compound, symmetry, method, result, experiment
tetragonal KCrF3, "P4/mmm, No. 123", r2SCAN+U, magnetic moment 0.00 μB/atom, -
nadorite (PbSbO2Cl), -, hybrid DFT (HSE06), calculated band gap 2.80 eV, -
cubic CdIn2S4, "Fd-3m, No. 227", r2SCAN+rVV10, volume 22.9 Å³/atom, volume 22.48 Å³/atom (diffraction)
tetragonal Mn2NiGaC, "P4/mmm, No. 123", DFT (r2SCAN), formation energy -0.13 eV/atom, -